Calculated properties

We ran PBE0 on cattierite (CoS2) and found that its volume is 14.8 Å³ per atom. As measured, it has a volume of 14.16 Å³/atom (295 K, diffraction). When spinel HgCr2S4 is calculated with LAK, the spin moment of Cr is 2.84 μB. In experiments on it, the ordered moment is 2.71 μB (for Cr, 4.2 K). When Cs3As [P63cm, No. 185] is calculated with revPBE+D3, the volume is 48.1 Å³ per atom. Experimentally, it has a volume of 46.77 Å³/atom (293 K, diffraction). We ran G0W0@r2SCAN on Na2ZnGe2S6 [Cc, No. 9] (on the r2SCAN structure) and found that its computed band gap is 4.18 eV. Experiment gives it a band gap of 3.25 eV. When beta-NaFeO2 is calculated with BLYP, the formation energy is -1.70 eV per atom. As measured, it has a formation enthalpy of -1.809 eV/atom (orthorhombic, 298 K). We ran r²SCAN on YbCl2 [Pbca] and found that its volume is 24.8 Å³ per atom. As measured, YbCl2 (Pbca) has a volume of 25.61 Å³/atom (diffraction). When Ni2MnGa [Fm-3m, No. 225] is calculated with PBE+D3, the volume is 11.8 Å³ per atom. We ran PBE0 on Co3S4 [Fd-3m] (remark: in its own antiferromagnetic order) and found that its magnetic moment is 0.00 μB per atom.